First-principles data

Measurements on TlInTe2 (I4/mcm) find a volume of 32.38 Å³/atom (diffraction). When TlInTe₂ [I4̄m2, No. 119] is calculated with PBE, the V/N is 36 A^3/atom.

Experiment gives KSb (P21/c) a band gap of 0.9 eV. We ran r2SCAN+rVV10 on KSb [P21/c] and found that its computed energy gap is 0.9 eV.

When Li₂Cr₃SbO₈ [P4₃32, No. 212] is calculated with r2SCAN+U, the V/N is 11 A^3/atom.

We ran r²SCAN on U₃BC₂ [C2/m, No. 12] and found that its total magnetic moment per atom is 0.0 μ_B/atom.

We ran r2SCAN+rVV10 on Ca₂CdN₂ [I4/mmm, No. 139] and found that its computed energy gap is 0.2 eV.

When MgTa2O6 (P42/mnm) is measured, the volume is 11.38 Å³/atom (diffraction). When trirutile-type MgTa₂O₆ is calculated with PBE, the V/N is 12 A^3/atom.

We ran a learned potential, which relaxed it where DFT didn't on Mn2TiO6 [P1] and found that its relaxed volume (MLIP only) is 9.67 A^3/atom, its E_form (relaxed and evaluated with an ML potential) is -2.271 eV/atom and its MLIP hull distance at the MLIP-optimized geometry is 39 meV atom⁻¹.

When K₃ZnPH₂ [R3m, No. 160] (start: HSE06) is calculated with G₀W₀@HSE06, the lowest direct HSE06+G0W0 bandgap is 2.83 eV and the excess of the smallest direct quasiparticle bandgap over the fundamental one in one-shot GW from HSE06 is 0.02 eV.

When La₂Th₃O₉ [P3̄m1, No. 164] is calculated with PBE, the V/N is 15 A^3/atom.

When InHTe [P2₁3, No. 198] is calculated with r²SCAN, the heat of formation is -0.2 eV/atom.

We ran r²SCAN on TbIrPt₂Ge₄ [C2/m, No. 12] and found that its V/N is 18 A^3/atom.

We ran PBE on Rb₃ReO₂N₂ [Pmn2₁, No. 31] and found that its ρ is 4.18 g cm⁻³, its energy above the convex hull of competing phases is -115 meV atom⁻¹ and its atomisation energy per atom is 4.40 eV/atom.

We ran r2SCAN+rVV10 on Cs2HgGeTe4 [I-42m] and found that its heat of formation is -0.7 eV/atom.

We ran r²SCAN on Sc₅MoS₉ [R3, No. 146] and found that its heat of formation is -1.9 eV/atom.

We ran r²SCAN on KMg₂Mn₂As₃ [P4mm, No. 99] and found that its V/N is 24 A^3/atom.

We ran PBE on Be₂MnF₆ [I4̄2m, No. 121] and found that its total magnetic moment per atom is 0.0 μ_B/atom.

When Na₂SiO₃ [Cmc2₁, No. 36] is calculated with HSE06, the total magnetic moment per atom is 0.0 μ_B/atom.

We ran r2SCAN+U on MgCoO(AsO4) [C2/c] and found that its heat of formation is -1.8 eV/atom.

When hexagonal CrH [P6₃/mmc, No. 194] is calculated with PBE, the total magnetic moment per atom is 0.0 μ_B/atom.

When SrCu₃O₄ [Pm3̄n, No. 223] (without spin polarization) is calculated with PBE, the heat of formation is -1.1 eV/atom.

When ScW5Pt2 [P4/mmm] is calculated with PBE, the ρ is 16.77 g cm⁻³, the energy above the convex hull of competing phases is 236 meV atom⁻¹, the atomisation energy per atom is 7.33 eV/atom and the N(EF) is 0.71 per eV per atom.

When CdZnCl₄ [Pc, No. 7] is calculated with r2SCAN+rVV10, the V/N is 25 A^3/atom.

When Co₃F₈ [C2/m, No. 12] is calculated with r2SCAN+U, the V/N is 12 A^3/atom.

We ran the RPA on formation and cohesion (on PBEsol's orbitals) on Sn₃S₁₃ [Cm, No. 8] (remark: from white Sn) and found that its ACFDT-RPA formation energy is -0.25 eV/atom.

We ran r2SCAN+D4 on hexagonal Ge₂Sb₂Te₄Se and found that its V/N is 30 A^3/atom.

In experiments on Fe2MoO4 (inverse spinel, Fd-3m), the saturation moment per atom is 0.0257 μB (0 K). When Fe₂MoO₄ [I4₁/a, No. 88] is calculated with r2SCAN+U, the total magnetic moment per atom is 0.9 μ_B/atom.

When NiV2Br6 [P-31m] is calculated with r²SCAN, the ρ is 4.49 g cm⁻³, the energy above the convex hull of competing phases is -1 meV atom⁻¹ and the atomisation energy per atom is 3.54 eV/atom.

In experiments on BaMnO3 (β, hexagonal, P63/mmc), the density is 6.07 g/cm³ (pycnometry). When BaMnO₃ [R3̄m, No. 166] is calculated with r²SCAN, the ρ is 6.34 g cm⁻³ and the atomisation energy per atom is 5.35 eV/atom.

We ran r²SCAN on AuCl [I4₁/amd, No. 141] and found that its V/N is 26 A^3/atom.

We ran PBE on W₂P [P4/nmm, No. 129] and found that its total magnetic moment per atom is 0.0 μ_B/atom.

When LiCu₂VO₄ [Pc, No. 7] is calculated with r²SCAN, the r2SCAN high-frequency relative permittivity is 7.34.

When LiSrIr [Pnma, No. 62] is calculated with r²SCAN, the ρ is 7.73 g cm⁻³, the energy above the convex hull of competing phases is 261 meV atom⁻¹, the atomisation energy per atom is 3.51 eV/atom and the N(EF) is 0.08 per eV per atom.